DFT results

According to PBE, hexagonal CdTe [P63/mmc, No. 194] has a ⟨v_F⟩ of 4.469 10⁵ m/s.

According to PBEsol, orthorhombic Zn [Fmmm, No. 69] (remark: doubtful) has a ⟨v_F⟩ of 15.39 10⁵ m/s.

At the PW91 level, orthorhombic HfTiSi2 [Cmmm, No. 65] (remark: doubtful) shows a ⟨v_F⟩ of 3.899 10⁵ m/s.

According to PBEsol, orthorhombic FeCoMnNi [Pmmm, No. 47] (on the lattice of FeCoPtNi) has a ⟨v_F⟩ of 2.446 10⁵ m/s and a maximum spin magnetic moment on a single atom of 2.969 Bohr magnetons.

At the rev-vdW-DF2 level, rhombohedral TiTe2 [R3m, No. 160] shows a ⟨v_F⟩ of 2.473 10⁵ m/s.

At the AM05 level, tetragonal Al3Sn [I4/mmm, No. 139] (remark: doubtful) shows a ⟨v_F⟩ of 10.97 10⁵ m/s.

According to PBE, B2 CoFe (at 7.5 GPa) (remark: doubtful) has a ⟨v_F⟩ of 3.396 10⁵ m/s.

At the revPBE level, trigonal AuInSe2 [P3m1, No. 156] (remark: doubtful) shows a ⟨v_F⟩ of 3.772 10⁵ m/s.

According to PBEsol, rhombohedral AgGaOTe [R3m, No. 160] (remark: doubtful) has a ⟨v_F⟩ of 6.650 10⁵ m/s.

According to PBE+SOC, L10 AuCu [P4/mmm, No. 123] (remark: doubtful) has a ⟨v_F⟩ of 9.208 10⁵ m/s.

According to r2SCAN, hexagonal SiPb [P63/mmc, No. 194] (remark: doubtful) has a ⟨v_F⟩ of 10.27 10⁵ m/s.

At the LDA level, hexagonal MnTe [P63/mmc, No. 194] shows a ⟨v_F⟩ of 3.349 10⁵ m/s and a maximum spin magnetic moment on a single atom of 4.169 Bohr magnetons. Experimentally, it has an ordered moment of 4.35 μB (single crystal, for Mn, single-crystal neutron diffraction at 90 K).

At the r2SCAN+rVV10 level, orthorhombic NiAg [Cmmm, No. 65] shows a ⟨v_F⟩ of 3.803 10⁵ m/s and a maximum spin magnetic moment on a single atom of 0.512 Bohr magnetons.

According to LDA, Ta2ZnSn [Pmmm] (+1.6% biaxial strain in the (001) plane, other dimensions held) (remark: doubtful) has a ⟨v_F⟩ of 4.289 10⁵ m/s.

At the TPSS level, Nb2AsP [Imm2] (-0.8% biaxial strain in the (001) plane) (remark: doubtful) shows a ⟨v_F⟩ of 3.317 10⁵ m/s.

According to PBEsol, CdSe [Fm-3m] has a ⟨v_F⟩ of 4.368 10⁵ m/s.

According to LDA, cubic YGa3 [Pm-3m, No. 221] (remark: doubtful) has a ⟨v_F⟩ of 6.475 10⁵ m/s.

According to r2SCAN, TaZrSi2 [R-3m] (+1% biaxial strain in the (0001) plane) (remark: doubtful) has a ⟨v_F⟩ of 5.229 10⁵ m/s.

At the revPBE level, tetragonal AuTlTe2 [I-4m2, No. 119] (-2.25% biaxial strain in the (001) plane) shows a ⟨v_F⟩ of 6.586 10⁵ m/s.

At the PBEsol level, ω-Nb [P6/mmm, No. 191] shows a ⟨v_F⟩ of 4.659 10⁵ m/s.

According to LAK, hexagonal TaN [P63/mmc, No. 194] (on the lattice of MoN) (remark: doubtful) has a ⟨v_F⟩ of 5.069 10⁵ m/s.

At the PBEsol level, cubic GeTe [Fm-3m, No. 225] (on the lattice of MnTe) shows a ⟨v_F⟩ of 6.992 10⁵ m/s.

According to PBE, cubic CoPt [Pm-3m, No. 221] (on the lattice of CoFe) (remark: doubtful) has a ⟨v_F⟩ of 2.743 10⁵ m/s.

According to revPBE+D3, rhombohedral HgGaTe2 [R-3m, No. 166] (on the lattice of InGaTe2) has a ⟨v_F⟩ of 10.48 10⁵ m/s.

At the LDA level, NiCl2 [Fm-3m] (at 3 GPa) shows a ⟨v_F⟩ of 1.858 10⁵ m/s and a maximum spin magnetic moment on a single atom of 1.355 Bohr magnetons. In experiments on NiCl2 (CdCl2 type, R-3m) at ambient pressure, the ordered moment is 2.11 μB (for Ni).

At the PBEsol level, NaCl-type CeS shows a ⟨v_F⟩ of 1.433 10⁵ m/s, a G_H of 55.20 GPa, an isotropic Young's modulus in the Voigt–Reuss–Hill (VRH) scheme of 139.9 GPa, a c11 of 272.0 GPa, a c12 of 14.42 GPa and a c44 of 28.70 GPa.

According to r2SCAN, Heusler FeCo2Si has a ⟨v_F⟩ of 8.149 10⁵ m/s and a maximum spin magnetic moment on a single atom of 3.058 Bohr magnetons. Experiment gives FeCo2Si (Fm-3m) an ordered moment of 2.6 μB (L2_1 full Heusler, for Fe, 300 K, XMCD at L2).

According to revPBE, hexagonal Au2SnBi [P-6m2, No. 187] (remark: doubtful) has a ⟨v_F⟩ of 8.271 10⁵ m/s.

According to PBE, orthorhombic FeCoPtNi [Pmmm, No. 47] (-1.6% uniaxial strain along [001]) (remark: doubtful) has a ⟨v_F⟩ of 3.489 10⁵ m/s.

According to WC, cubic BiSi3 [Im-3m, No. 229] (+2% biaxial strain in the (001) plane) (remark: doubtful) has a ⟨v_F⟩ of 8.826 10⁵ m/s.

According to PBEsol, cubic Pt3Li [Pm-3m, No. 221] (remark: doubtful) has a ⟨v_F⟩ of 5.164 10⁵ m/s.

At the PBE level, hexagonal NbC [P63/mmc, No. 194] (remark: doubtful) shows a ⟨v_F⟩ of 4.443 10⁵ m/s.